First-principles data

With HSE06, we obtain for tetragonal Cs₂CaH₄ (I4/mmm, No. 139) a theoretical minimum direct band gap of 4.08 eV. With HSE06, we obtain for RbBaLuF6 (P312) a theoretical minimum direct band gap of 8.28 eV. With HSE06, we obtain for Li2HgSnSe4 (I-42m) a theoretical minimum direct band gap of 1.78 eV. Measurements on Li2HgSnSe4 (Pmn21) find a band gap of 1.93 eV (single crystal). With HSE06, we obtain for orthorhombic GeS (Cmcm, No. 63) a theoretical minimum direct band gap of 1.47 eV. In experiments on GeS (Pnma), the smallest direct gap is 1.59 eV (single crystal, 295 K, photoreflectance). With HSE06, we obtain for Na3AlP2 (Ibam) a theoretical minimum direct band gap of 2.34 eV. With HSE06, we obtain for tetragonal CuBO₂ (I4̄2d, No. 122) a theoretical minimum direct band gap of 3.10 eV. Calculations on orthorhombic TlPO₄ (Cmcm, No. 63) with HSE06 yield a theoretical minimum direct band gap of 2.98 eV. With r2SCAN, we obtain for orthorhombic KTlTe₃ (Imm2, No. 44) a theoretical minimum direct band gap of 1.08 eV. Calculations on monoclinic AgO (P2₁/c, No. 14) with HSE06 yield a theoretical minimum direct band gap of 1.09 eV. Calculations on CaSiN2 (Pbca) with r2SCAN yield a theoretical minimum direct band gap of 4.01 eV. When CaSiN2 (Pbca) is measured, the optical gap is 4.5 eV (at an unstated temperature, by diffuse reflectance). Calculations on orthorhombic AgHgSI (Pna2₁, No. 33) with HSE06 yield a theoretical minimum direct band gap of 2.51 eV. Calculations on cubic CdS (Pm3̄n, No. 223) with HSE06 yield a theoretical minimum direct band gap of 2.30 eV. Experiment gives CdS (P63mc) a band gap of 2.42 eV. With HSE06, we obtain for trigonal YOF a theoretical minimum direct band gap of 6.64 eV. Experimentally, it has a band gap of 7.2 eV (powder). Calculations on orthorhombic RbNaZnTe₂ (Cmc2₁, No. 36) with HSE06 yield a theoretical minimum direct band gap of 2.45 eV. Calculations on trigonal Y₂CBr₂ (P3̄m1, No. 164) with HSE06+D3 yield a theoretical minimum direct band gap of 1.61 eV and a calculated density of 5.10 g cm⁻³. With r2SCAN, we obtain for triclinic GaAsP₂O₈ (P1, No. 1) a theoretical minimum direct band gap of 5.09 eV. With HSE06, we obtain for orthorhombic BaCl₂ (Pnma, No. 62) a theoretical minimum direct band gap of 6.30 eV. With HSE06, we obtain for hexagonal BaNb₂WSe₆ (P6̄2m, No. 189) a theoretical minimum direct band gap of 1.55 eV and a calculated density of 6.39 g cm⁻³. With HSE06, we obtain for orthorhombic KNaTe (Pnma, No. 62) a theoretical minimum direct band gap of 2.82 eV. Calculations on rhombohedral LiBaCd₃P₃ (R3m, No. 160) with HSE06 yield a theoretical minimum direct band gap of 1.48 eV. With r2SCAN, we obtain for cubic KBiF₆ (Fm3̄m, No. 225) a theoretical minimum direct band gap of 4.20 eV. With HSE06, we obtain for rhombohedral Sc₂CS (R3̄m, No. 166) a theoretical minimum direct band gap of 1.12 eV. Calculations on monoclinic Lu₂AgAuO₄ (P2/m, No. 10) with HSE06 yield a theoretical minimum direct band gap of 3.87 eV. Calculations on rhombohedral InSbTe₃ (R3m, No. 160) with HSE06 yield a theoretical minimum direct band gap of 0.87 eV. Calculations on K3(CO3)F (R3m) with HSE06 yield a theoretical minimum direct band gap of 5.82 eV. Calculations on monoclinic Hg₂IBr₃ (C2, No. 5) with HSE06 yield a theoretical minimum direct band gap of 2.37 eV. Calculations on tetragonal CeGeO₄ (I4₁/amd, No. 141) with HSE06 yield a theoretical minimum direct band gap of 3.33 eV. With HSE06, we obtain for LiSiS (P-3m1) a theoretical minimum direct band gap of 1.52 eV, a calculated density of 1.99 g cm⁻³ and an E_hull (compound itself excluded from the hull) of 104 meV/atom. Calculations on orthorhombic BiSCl (Pnma, No. 62) with HSE06 yield a theoretical minimum direct band gap of 2.84 eV. In the lab, it shows a band gap of 1.89 eV (SbSI type). With HSE06, we obtain for orthorhombic InF₃ (Imma, No. 74) a theoretical minimum direct band gap of 6.32 eV. Experimentally, InF3 (R-3c) has a band gap of 8.2 eV. With HSE06, we obtain for monoclinic Al₃PS₃ (Cm, No. 8) a theoretical minimum direct band gap of 2.78 eV. Calculations on pyrite-type PtN₂ with HSE06 yield a theoretical minimum direct band gap of 2.73 eV.